Ag₂CdSnS₃Se in Cm, no. 8, Mg_Ag center, 1/8 substitution / r2SCAN+rVV10 / calculated energy gap between occupied and unoccupied states: 0.000 eV
Ir₂AuZn₃ in P2/m, no. 10 / PET-OMAD-S (machine-learned potential) / bulk modulus B_0: 193 GPa
hexagonal close-packed Ni, (101̄1)-oriented surface, 5.6 Å thick film / TASK / calculated band gap: 0.00 eV; vs experiment: bulk Ni (Fm-3m): band gap 0 eV (a metal, no gap)
RuRh₄ in C2/m, no. 12, neutral Ru_Rh center, Rh-rich limit, 30-atom supercell / hybrid DFT (HSE06) (remark: doubtful: it includes the strain energy of another functional's geometry) / formation enthalpy: -0.06 eV
Sn₄SeTe₃ in P2/c, no. 13, neutral Sn_Se center, supercell size: 32 atoms, reference: pure elements / DFT (LDA) (remark: doubtful: it includes the strain energy of another functional's geometry) / formation enthalpy: 1.26 eV
NbW3Se5Te3 in Cm, neutral Se vacancy (site 1 of 5), 24-atom cell / r2SCAN+rVV10 / near-Fermi-level density of states (DOS, window half-width ≈ 0.4 eV): 0.285 states/eV per atom
Au₅Ag₂In₃ in C2/c, no. 15 / MACE-MPA-0 (machine-learned potential) / lowest zone-center optical phonon frequency (negative if imaginary): 18.10 cm⁻¹
Na₂CdBr₃Cl in Amm2, no. 38 / DFT-PBEsol / average bond length from Cl to its 4 closest atoms: 2.732 angstrom